Simulation summary

PBEsol gives L12 Ni3Fe (at 2.5 GPa) a lattice constant a of 3.474 Å, a density of 9.185 g/cm³, a mean distance to the nearest neighbour of 2.457 Å, a shortest distance from Ni to its first shell of neighbours of 2.457 Å, a longest distance from Ni to its first shell of neighbours of 2.457 Å and a change in volume of -1.082 %. In the lab, Ni3Fe (Pm-3m) at ambient pressure shows a = 3.545 Å (diffraction).